{"formula": "TiAl12", "sg": "Im-3, cubic", "xc": "WC", "theoretical band-gap energy [eV]": 0.0}
{"formula": "L12 Fe3Ga", "case": "+1.5% axial strain in the [001] direction", "xc": "PBEsol", "remark": "doubtful", "density of states within about 0.2 eV of the Fermi energy [states/eV per atom]": 0.451, "spin polarization near E_F [%]": -28.49}
{"formula": "CoPd", "sg": "P-6m2", "xc": "r2SCAN", "net magnetization [μ_B/atom]": 1.1, "measured": "CoPd (alloy, Fm-3m): saturation moment per atom = 1.165 μB (magnetic induction)"}
{"formula": "WMoSe4", "sg": "P-6m2", "xc": "rev-vdW-DF2", "electron effective mass m* [m₀]": 0.56}
{"formula": "CdSnO2", "sg": "P4mm, tetragonal", "xc": "rVV10", "ρ_calc [g/cm^3]": 6.091, "average nearest-neighbour interatomic distance [Å]": 2.245, "lattice constant a [Å]": 4.030, "lattice parameter c [Å]": 4.417, "avg. NN distance at the Cd site (4 neighbors) [Å]": 2.244}
{"formula": "InCu7O4", "sg": "C2/m, monoclinic", "xc": "PBE", "V/N [Å³ per atom]": 15}
{"formula": "titanium(II) selenide (TiSe)", "sg": "P63/mmc, hexagonal", "case": "(0001) biaxial strain, ε = -1.2%", "xc": "PBEsol", "density of states within about 0.2 eV of the Fermi energy [states/eV per atom]": 0.506, "E_strain [meV per atom]": 2.640, "average of the two in-plane principal stresses (tension taken as positive) [GPa]": -2.407}
{"formula": "Cs2AuGaI6", "sg": "P4/mmm, tetragonal", "xc": "PBE", "formation energy per atom [eV atom⁻¹]": -0.9}
{"formula": "MoW2NbC4", "sg": "Pmm2, orthorhombic", "xc": "PBEsol", "formation energy per atom [eV atom⁻¹]": -0.2}
{"formula": "Rb2CdHfSe4", "sg": "P-6m2, hexagonal", "case": "(0001) biaxial strain, ε = +0.75%", "xc": "PBE", "out-of-plane strain normal to (0001) [%]": -0.773}
{"formula": "LiSn2Si4", "sg": "Amm2, orthorhombic", "xc": "LDA", "remark": "doubtful", "density of states within about 0.2 eV of the Fermi energy [states/eV per atom]": 0.401}
{"formula": "MnFePd", "sg": "I4mm, tetragonal", "case": "under +3.6% shear between [001] and [100]", "xc": "PBE", "density of states within about 0.4 eV of the Fermi energy [states/eV per atom]": 1.152, "E_strain [meV per atom]": 5.319, "shear stress [GPa]": 3.595}
{"formula": "rubidium aluminate (RbAlO2)", "sg": "Fd-3m, cubic", "case": "(110) biaxial strain, ε = -1.5%", "xc": "HSE06@PBE", "theoretical minimum vertical band gap [eV]": 5.050}
{"formula": "MnSnO3", "sg": "R3c", "xc": "rigid-ion Morse (force field)", "V/N [Å³ per atom]": 12, "measured": "MnSnO3 (R-3): volume = 12.02 Å³/atom (diffraction)"}
{"formula": "diniobium pentoxide (Nb2O5)", "sg": "I4/mmm, tetragonal", "xc": "PBE", "V/N [Å³ per atom]": 19, "measured": "Nb2O5 (C2/c): volume = 11.91 Å³/atom (diffraction)"}
{"formula": "Al4Se3S", "case": "sheet", "xc": "HSE06@PBE", "VBM depth below vacuum [eV]": 6.3}
{"formula": "SnSiO4", "sg": "C2", "xc": "SevenNet-0 (machine-learned potential)", "V/N [Å³ per atom]": 18}
{"formula": "Pb2ZnS2Se", "sg": "Cm", "xc": "PBE", "remark": "doubtful: the cell's symmetry or starting geometry may have kept it from a lower structure", "formation energy per atom [eV atom⁻¹]": -0.5}
{"formula": "ZrCo3B2", "sg": "P6/mmm, hexagonal", "xc": "PET-OMat-S (machine-learned potential)", "V/N [Å³ per atom]": 10, "measured": "volume = 10.39 Å³/atom (diffraction)"}
{"formula": "Pt2Pd2GeSi3", "sg": "Pm, monoclinic", "xc": "LDA", "density of states within about 0.2 eV of the Fermi energy [states/eV per atom]": 0.252}
{"formula": "wurtzite indium mononitride", "xc": "SevenNet-0 (machine-learned potential)", "G_VRH [GPa]": 47.87, "polycrystalline Young's modulus (Hill) [GPa]": 126.0, "single-crystal elastic constant C11 [GPa]": 186.5, "single-crystal elastic constant C12 [GPa]": 91.40, "single-crystal elastic constant C13 [GPa]": 70.93, "single-crystal elastic constant C33 [GPa]": 186.2, "measured": "C12 = 104 GPa (298 K); InN (P63mc): C11 = 225 GPa (film, grazing-incidence inelastic x-ray scattering), C13 = 108 GPa (film, grazing-incidence inelastic x-ray scattering), C33 = 265 GPa (film, grazing-incidence inelastic x-ray scattering)"}
{"formula": "MgZr2O5", "sg": "Cmcm, orthorhombic", "xc": "PBEsol", "ρ_calc [g/cm^3]": 4.450, "average nearest-neighbour interatomic distance [Å]": 2.024, "lattice constant a [Å]": 3.965, "unit-cell edge length b [Å]": 10.36, "lattice parameter c [Å]": 10.43, "avg. NN distance at the Zr site (6 neighbors) [Å]": 2.102}
{"formula": "TaMoSSe3", "sg": "P3m1, trigonal", "case": "(0001) biaxial strain, ε = -1%", "xc": "LDA", "density of states within about 0.2 eV of the Fermi energy [states/eV per atom]": 0.450}
{"formula": "NbSnS2Se2", "sg": "P3m1, trigonal", "case": "(0001) biaxial strain, ε = +1.6%", "xc": "rev-vdW-DF2", "lattice constant a [Å]": 3.655, "lattice parameter c [Å]": 12.06, "ρ_calc [g/cm^3]": 5.162, "average nearest-neighbour interatomic distance [Å]": 2.597, "minimum distance from S to its nearest neighbors [Å]": 2.527, "longest center-to-vertex distance in the S coordination polyhedron [Å]": 2.594}